| Crystal | Symmetry | Case | Functional | Remark | Result | expt. |
|---|---|---|---|---|---|---|
| SSeSn2 | Pmm2 | -0.5% uniaxial strain along [010] | DFT-PBEsol | - | strain-induced change in total energy 0.298 meV atom⁻¹; uniaxial stress σ (positive in tension) -0.724 GPa | - |
| Ni2SiY | P6_3/mmc | - | DFT-PBE | - | largest local spin magnetic moment μ_spin 0.000 Bohr magnetons | - |
| MoO6S | P2_1/m | - | SevenNet-l3i5 (machine-learned potential) | - | volume 13.7 Å3/atom | MoO6S (C2/c): volume 14.02 Å³/atom (diffraction) |
| SSe3W2 | - | isolated sheet | r2SCAN+rVV10 | - | m_e* 0.35 m_0 | - |
| PtNiCu2Al4 | Pmmm | +2% biaxial strain in the (001) plane | DFT-PBEsol | - | distance from aluminum to the furthest atom in its first coordination sphere 3.073 Å; strain perpendicular to the (001) plane -2.694 % | - |
| GaIn3N4 | Pm | - | GFN1-xTB (tight binding) | - | volume 16.1 Å3/atom | - |
| Ga2SeTe | P-3m1 | -1% biaxial strain in the (0001) plane | PBE+D3(BJ) | - | a-axis length 3.894 Å; c-axis length 16.35 Å; D_calc 5.352 g/cm³; mean nearest-neighbour (NN) spacing 2.510 Å; shortest Se nearest-neighbour distance 2.516 Å; distance from selenium to the furthest atom in its first coordination sphere 2.516 Å | - |
| AgAuCu2La4Se8 | P2 | -1.5% uniaxial strain along [010] | DFT-PBEsol | - | strain-induced change in total energy 0.693 meV atom⁻¹; uniaxial stress σ (positive in tension) -0.617 GPa | - |
| Sb2SeTe2 | - | isolated sheet | HSEsol | doubtful | ionisation energy 5.41 eV | - |
| AlB5P6 | P-62m | at 2 GPa | GFN1-xTB (tight binding) | - | calculated smallest direct gap 0.351 eV | - |
| HfO4Zr | P2_1/c | - | DFT-PBEsol | - | calculated band-gap energy 3.71 eV | - |
| La2Si3Y2 | P-6m2 | - | PET-OMAD-S (machine-learned potential) | without LO-TO splitting | top zone-centre optical mode 308 cm⁻¹ | - |